Calculated properties

PET-OMAD-S (machine-learned potential) gives hexagonal diamond (C) a bulk modulus K of 429 GPa. In the lab, C (diamond, Fd-3m) shows a bulk modulus of 444 GPa (298 K, isothermal, Reuss, from equation of state). PBEsol gives Rb (Im-3m, no. 229) a bulk modulus K of 3 GPa. Experiment gives Rb (Im-3m) a bulk modulus of 2.6 GPa (cubic, 298 K). PET-OMAD-S (machine-learned potential) predicts that HfZr₂NbN₄ (P-6m2, no. 187) has a bulk modulus K of 249 GPa. PBEsol predicts that InGaN2 (R3m) has a bulk modulus K of 154 GPa. PBEsol gives LuTiRu₂ (Fm-3m, no. 225) a bulk modulus K of 183 GPa. PBEsol gives La₃ScP₄ (Pm-3m, no. 221) a bulk modulus K of 80 GPa. PET-OMat-S (machine-learned potential) gives MgZn₂Se₃ (I-4m2, no. 119) a bulk modulus K of 52 GPa. PBEsol gives B1 MgSe (+1.5% uniaxial strain parallel to [110]) a bulk modulus K of 63 GPa. As measured, MgSe (Fm-3m) has a bulk modulus of 62.8 GPa (powder, energy-dispersive X-ray diffraction under pressure). PBEsol gives Ta (Im-3m) (at 8 GPa) a bulk modulus K of 237 GPa. Experiment gives Ta (Im-3m) at ambient pressure a bulk modulus of 200 GPa (298 K, isothermal). PBEsol predicts that zinc blende MgTe has a bulk modulus K of 36 GPa. PBE predicts that Ti3AlGe (Pm-3m) has a bulk modulus K of 91 GPa. PET-OMAD-S (machine-learned potential) gives hexagonal VB₂ a bulk modulus K of 283 GPa. In the lab, it shows a bulk modulus of 322 GPa. PBEsol predicts that Li (Fm-3m, no. 225) has a bulk modulus K of 14 GPa. In experiments on Li (Im-3m), the bulk modulus is 11.5 GPa (compressibility). PBEsol gives Ta3TiC4 (Pm-3m) a bulk modulus K of 329 GPa. PBEsol predicts that defect chalcopyrite CdGa₂S₄ (at 3 GPa) has a bulk modulus K of 54 GPa. PBE gives fluorite CaF₂ (at 8 GPa) a bulk modulus K of 113 GPa. In the lab, CaF2 (cubic, Fm-3m) at ambient pressure shows a bulk modulus of 82.7 GPa (single crystal).